Crystal  Symmetry  System  Functional  Remark  V/N [Å³/atom]  lab value
KZnCO3F  P-6m2  -  SevenNet-l3i5 (machine-learned potential)  -  13.1  KZnCO3F (P-6c2): volume = 13.02 Å³/atom (293 K, diffraction)
InGa2AlSe6  #146  -2% uniaxial strain parallel to [0001]  optB88-vdW  -  23.4  -
PbZnSSe  P3m1  -  DFT (PBEsol)  -  27.4  -
PbSiAs2  P3m1  -  DFT-LDA  -  26.0  -
W3SnS4Se4  #25  -  GFN1-xTB (tight binding)  doubtful: it relaxed to a cell whose proportions differ from the given one's by over 8%  18.5  -
HfSnO4  P-4m2  -  DFT (PBE)  -  11.8  -
Cr4V2Si5  #72  -  DFT (PBE)  -  12.3  -
PtTe2  #164  -  DFT-LDA  -  24.2  volume = 24.43 Å³/atom (diffraction)